Computed values

compound & space group & case & experiment & method & result \\
\hline
PbSn4S5 & I4 & - & - & HSE06 & calculated widest gap near the Fermi level 0.580 eV; calculated gap between filled and empty levels 0.580 eV \\
trigonal BeHSbSr & P3m1 & As at the Sb position (As(Sb)), substitution level 1/9 & - & r²SCAN & lattice constant a 4.213 Å; lattice constant c 4.910 Å; mean distance from the doped site to its 3 nearest neighbours 2.375 Å; change in volume per atom -1.591 % \\
tetragonal Cs2F4Hg & I4/mmm & - & a = 4.625 Å (single crystal, single-crystal diffraction) & HSE06 & lattice constant a 4.688 Å; lattice constant c 14.57 Å \\
trigonal La2Pd6Zn(10-10) surface & P-3m1 & film 9.9 angstroms in thickness & - & HSE06 & calculated band gap 0.00 eV \\